DFT results

At the LAK level, Th2Se5 in Pbcn shows a unit-cell edge length a of 8.145 Å, a b-axis lattice constant of 10.848 Å and a cell parameter along the c axis of 8.179 Å. Experimentally, it has a = 7.922, b = 10.716, c = 7.938 Å (diffraction, on the paper's own axes).
At the r²SCAN0 level, Bi2O2Se in I4/mmm shows a unit-cell edge length a of 3.862 Å and a cell parameter along the c axis of 12.197 Å. As measured, it has a = 3.886, c = 12.207 Å (high-resolution X-ray diffraction).
According to revPBE, IrNb in P4/mmm has a unit-cell edge length a of 2.882 Å and a cell parameter along the c axis of 3.903 Å. Experimentally, it has a = 2.848, c = 3.859 Å (diffraction).
According to HSE, mullite-type Ga4Bi2O9 has a unit-cell edge length a of 7.991 Å, a b-axis lattice constant of 8.323 Å and a cell parameter along the c axis of 5.914 Å. In experiments on Ga4Bi2O9 (Pbam), a = 7.64, b = 8.114, c = 5.794 Å (293 K, diffraction, on the paper's own axes).
According to vdW-DF2, CsCl-type InPd has a unit-cell edge length a of 3.439 Å. Measurements on it find a = 3.25 Å (B2).
According to SCAN, Li2Pt3B in P4332 has a unit-cell edge length a of 6.735 Å. Experiment gives it a = 6.755 Å (filled β-Mn type).
According to rev-vdW-DF2, Os2CsO6 in Fd-3m has a unit-cell edge length a of 10.191 Å. Experiment gives Os2CsO6 (Fd-3m) a = 10.149 Å (β-pyrochlore).
At the GGA-PBEsol level, FeK2Ge3Se8 in P21 shows a unit-cell edge length a of 7.388 Å, a b-axis lattice constant of 12.128 Å, a cell parameter along the c axis of 17.442 Å and an angle between the a and c axes of 95.87 degrees.
At the SCAN level, Al2MnO4 spinel in Fd-3m shows a unit-cell edge length a of 8.179 Å. In the lab, it shows a = 8.28 Å (spinel).
According to PBE0, VNaSi2O6 in C2/c has a unit-cell edge length a of 9.665 Å, a b-axis lattice constant of 8.721 Å, a cell parameter along the c axis of 5.312 Å and an angle between the a and c axes of 106.92 degrees. Experimentally, it has a = 9.634, b = 8.741, c = 5.296 Å (on the paper's own axes).
According to vdW-DF2, CoP3 skutterudite has a unit-cell edge length a of 7.974 Å. Experimentally, it has a = 7.707 Å (skutterudite, 298 K).
At the OFR2 level, antifluorite Na2S in Fm-3m shows a unit-cell edge length a of 6.466 Å. Measurements on it find a = 6.53 Å (fluorite, X-ray diffraction).
According to optB88-vdW, KZn4B3O9 in P2/c has a unit-cell edge length a of 6.900 Å, a b-axis lattice constant of 5.028 Å, a cell parameter along the c axis of 12.491 Å and an angle between the a and c axes of 92.22 degrees.
At the r²SCAN level, L12 PdAu3 in Pm-3m shows a unit-cell edge length a of 4.067 Å.
At the rev-vdW-DF2 level, In2Na2SiS6 in Cc shows a unit-cell edge length a of 12.071 Å, a b-axis lattice constant of 7.796 Å, a cell parameter along the c axis of 12.282 Å and an angle between the a and c axes of 108.58 degrees.
According to SCAN, perite (BiPbO2Cl) has a unit-cell edge length a of 5.638 Å, a b-axis lattice constant of 12.393 Å and a cell parameter along the c axis of 5.585 Å. Experiment gives BiPbO2Cl (Cmcm) a = 5.627, b = 12.425, c = 5.575 Å (diffraction, on the paper's own axes).
At the GGA-PBEsol level, Heusler SnCuRh2 shows a unit-cell edge length a of 6.127 Å. When SnCuRh2 (Fm-3m) is measured, a = 6.146 Å (Heusler).
At the r²SCAN+D3 level, In2Li2GeS6 in Cc shows a unit-cell edge length a of 12.196 Å, a b-axis lattice constant of 7.063 Å, a cell parameter along the c axis of 12.154 Å and an angle between the a and c axes of 110.29 degrees. Experimentally, it has a = 12.165, b = 7.084, c = 12.131 Å (single crystal, 296 K, single-crystal diffraction, on the paper's own axes).
At the OFR2 level, B11 AgTi in P4/nmm shows a unit-cell edge length a of 2.887 Å and a cell parameter along the c axis of 8.048 Å. Experimentally, it has a = 4.11 Å (tP4).
At the GGA-PBEsol level, corundum-type Mg4Ta2O9 in P-3c1 shows a unit-cell edge length a of 5.164 Å and a cell parameter along the c axis of 14.022 Å. As measured, it has a = 5.165, c = 14.046 Å (diffraction).
According to HSE, rock-salt CaSe in Fm-3m has a unit-cell edge length a of 5.940 Å. In experiments on CaSe (Fm-3m), a = 5.912 Å (NaCl type).
At the r²SCAN level, Al3Pd2Sm in P6/mmm shows a unit-cell edge length a of 5.409 Å and a cell parameter along the c axis of 4.213 Å. When it is measured, a = 5.413, c = 4.2 Å (diffraction).
At the vdW-DF3-opt2 level, Be4Si2O9H2 in Cmc21 shows a unit-cell edge length a of 8.712 Å, a b-axis lattice constant of 15.160 Å and a cell parameter along the c axis of 4.575 Å. When it is measured, a = 8.713, b = 15.268, c = 4.568 Å (diffraction, on the paper's own axes).
At the vdW-DF3-opt2 level, B6P in R-3m shows a unit-cell edge length a of 5.981 Å and a cell parameter along the c axis of 11.806 Å. As measured, it has a = 5.992, c = 11.861 Å (rhombohedral, ceramic, hexagonal setting, powder X-ray diffraction).